Calculated properties

CuPt-ordered InGaSb2 (space group R3m), (11-20) surface, 9.1 Å film; r²SCAN; surface energy: 0.45 J/m2
Al1 In1 N1 Sb1 (space group P3m1, No. 156), neutral indium vacancy (VIn), 36-atom supercell; PBE; density of states within about 0.4 eV of the Fermi level: 0.196 states/eV per atom
Al3 Ga1 P1 Sb3 (space group Amm2, No. 38); PET-OMAD-S (machine-learned potential); shear modulus (Hill average): 28.28 GPa; Young's modulus (Hill average): 72.54 GPa; highest zone-centre vibration of the computed cell: 371.7 cm⁻¹; energy of mixing from Ga4PSb3 and Al4PSb3 in the Amm2 structure: 17.98 meV/atom; Poisson's ratio (Hill average): 0.283; Vickers hardness (empirical estimate): 4.270 GPa
diamond cubic Si (space group Fd-3m), (001) surface, 9.6 Å film, hydrogen-capped; HSE06@PBE; ionization energy: 5.49 eV
Hg2 Mg2 S3 Se1 (space group R3m, No. 160); r²SCAN; formation energy: -0.90 eV/atom
potassium trifluorochromate(II) (space group C2/m, No. 12); vdW-DF-cx+U; largest spin moment on one atom: 3.858 μB; vs experiment: ordered moment = 3.34 μB (for Cr, at 10 K, by neutron diffraction, on a polycrystal)
wurtzite InN (space group P63mc), (11-20) surface, 5.4 Å film; HSEsol; computed band gap: 1.18 eV; vs experiment: bulk InN (wurtzite, P63mc): band gap = 0.69 eV (298 K)
Bi2 In2 Ni3(001) surface (space group C2/m, No. 12), 5.1 Å thick; r²SCAN; mean distance to the nearest neighbour: 2.610 Å; distance between the film's outermost nuclei: 3.563 Å; shortest distance between two atoms: 2.587 Å
NbWMo2 (space group Cmm2), (010) surface, 4.5 Å film; PET-MAD-S 1.6 (machine-learned potential); surface energy: 2.80 J/m2
CsCl-type ScRu(110) surface, 18.2 Å thick; PBE; surface energy: 1.87 J/m2
Ir1 O4 Ti1 (space group Cmmm, No. 65), nitrogen replacing oxygen (NO) (next to 1 Ir and 2 Ti), 1-in-16 replacement; PBE; density of states within about 0.4 eV of the Fermi level: 0.387 states/eV per atom
Cu3 O12 Sn4 (space group Im3̄, No. 204), germanium replacing tin (GeSn), 25% Ge-doped; PBEsol; density of states within about 0.4 eV of the Fermi level: 0.325 states/eV per atom; spin polarisation near the Fermi level: 32.75 %; net spin moment of the cell: 1 μB; largest spin moment on one atom: 0.175 μB
InAl2P2As (space group P3m1), Se substituting for P (next to 3 Al and 1 In), 12.5% Se; PBEsol (remark: doubtful); net spin moment of the cell: 0.333 μB; largest spin moment on one atom: 0.011 μB
diplatinum silicide (space group P6̄2m, No. 189); PBE; formation energy: -0.62 eV/atom; vs experiment: Pt2Si (I4/mmm): formation enthalpy = -213 kJ/mol, or -0.737 eV/atom (298 K)
Hg2 K1 (space group Imma, No. 74), neutral mercury vacancy (VHg), 24-atom cell, K-rich growth conditions; PBEsol; formation energy: 0.12 eV
tungsten(IV) sulfide, arsenic replacing sulfur (AsS) in a sheet, 7.14% As-doped; HSE06; computed widest gap near the Fermi level: 2.034 eV; computed gap between filled and empty levels: 0.000 eV